Simulation summary

## HfAuGa (F$\bar{4}$3m, No. 216)
r²SCAN results
energy of formation: -0.58 eV per atom

## KAcTe2 (R-3m)
GGA-PBEsol results
energy of formation: -1.45 eV per atom

## Pt$_6$Ag$_2$B (Fm$\bar{3}$m, No. 225)
r²SCAN results
energy of formation: -0.13 eV per atom

## Sc7BCl12 (R-3)
GGA-PBE results
energy of formation: -1.89 eV per atom

## LiBiF4 (I41/a)
r²SCAN results
energy of formation: -2.81 eV per atom

## Li$_2$ScVSn$_2$ (P$\bar{3}$m1, No. 164)
r²SCAN results
energy of formation: -0.42 eV per atom

## Ag2BiTeI3 (Pm)
r2SCAN+D4 results
energy of formation: -0.33 eV per atom

## Ba$_2$Au$_3$P$_2$I (R$\bar{3}$m, No. 166)
GGA-PBE results
energy of formation: -0.87 eV per atom

## FeBrF$_2$ (Immm, No. 71)
r2SCAN+U results
energy of formation: -1.92 eV per atom

## Pb$_3$Mn$_5$V$_2$O$_{16}$ (P$\bar{3}$m1, No. 164)
r2SCAN+U results
energy of formation: -2.00 eV per atom

## iridium(III) fluoride (R$\bar{3}$c, No. 167)
r²SCAN results
energy of formation: -1.53 eV per atom
measured: formation enthalpy = -1.312 eV/atom (0 K)

## CrRe$_2$Ir$_2$ (P6$_3$/mmc, No. 194)
r²SCAN results
energy of formation: -0.15 eV per atom

## Bi2HgF8 (R-3m)
GGA-PBEsol results
energy of formation: -2.12 eV per atom

## dicesium plutonium hexachloride (P$\bar{3}$m1, No. 164)
r2SCAN+rVV10 results
energy of formation: -2.35 eV per atom
measured: formation enthalpy = -466.9 kcal/mol (298 K, solution calorimetry)

## Ag$_2$SnTe$_2$ (P$\bar{3}$m1, No. 164)
HSEsol results
energy of formation: -0.18 eV per atom

## LaPtAu (Ima2, No. 46)
r2SCAN+rVV10 results
energy of formation: -0.95 eV per atom

## AcPoCl (Pnma)
r2SCAN+rVV10 results
energy of formation: -2.26 eV per atom

## MnAgAu (Pnma)
r²SCAN results
energy of formation: -0.17 eV per atom

## Li$_3$Fe$_3$Te$_2$O$_{12}$ (P1, No. 1)
r²SCAN results
energy of formation: -1.60 eV per atom

## NaLi$_2$B$_2$O$_4$F (C2/c, No. 15)
r²SCAN results
energy of formation: -2.59 eV per atom

## dilithium selenide (Pnma, No. 62)
HSE results
energy of formation: -1.34 eV per atom
measured: Li2Se (Fm-3m): formation enthalpy = -420.1 kJ/mol (298 K)

## VWC$_2$ (P6$_3$/mmc, No. 194)
r²SCAN results
energy of formation: -0.22 eV per atom

## LaScBr$_3$Cl$_3$ (R3, No. 146)
GGA-PBE results
energy of formation: -2.08 eV per atom

## Mg3Ni2O6 (C2)
r²SCAN results
energy of formation: -2.06 eV per atom